First-principles data

At the SCAN level, monoclinic WMoO6 (P21) (-2.25% strain applied along the [010] axis) shows a hole mass (harmonic mean over directions) of 1.638 m_e.

At the r2SCAN level, akimotoite (MgSiO3) (R-3) (-3% biaxial strain in the (0001) plane) shows an energy relative to the unstrained cell of 31.20 meV/atom and a mean in-plane stress, positive in tension of -19.37 GPa.

According to r2SCAN, AgSbO3 (Fd-3m) has a volume of 13.6 Å³ per atom. Experimentally, it has a volume of 13.44 Å³/atom (298 K, diffraction).

At the LDA level, monoclinic CdPTe3 (C2/m) (-0.75% strain applied along the [100] axis) shows a calculated smallest direct gap of 0.400 eV.

At the PET-MAD-S 1.6 (machine-learned potential) level, trigonal Mg2Cd2HgSe5 (P3m1) shows a volume of 28.1 Å³ per atom.

At the PBEsol level, orthorhombic SnGe2SiO8 (Pmmm) shows a hole mass (harmonic mean over directions) of 1.383 m_e.

According to PET-OMat-S (machine-learned potential), monoclinic TiHfCo2Si2 (P21/m) has a bulk modulus of 175 GPa.

According to rSCAN, Cr2ZrTiN4 (Pmm2) (+1.5% uniaxial strain along [010]) (remark: doubtful) has a density of states within about 0.2 eV of the Fermi level of 0.264 states/eV per atom, a spin polarisation near the Fermi level of -44.18 % and a largest spin moment on one atom of 2.633 μB.